{"compound": "tetrairon nitride", "space_group": "Pm-3m, no. 221", "system": "nonmagnetic calculation", "method": "PW91", "average volume per atom [Å3/atom]": 9.8, "observed": "Fe4N (P-43m): volume = 10.89 Å³/atom (diffraction)"}
{"compound": "SrScSn2Si2 (strontium scandium tin silicide)", "space_group": "Amm2, no. 38", "system": "-1.5% isotropic strain within the (001) plane", "method": "LDA", "average volume per atom [Å3/atom]": 21.9}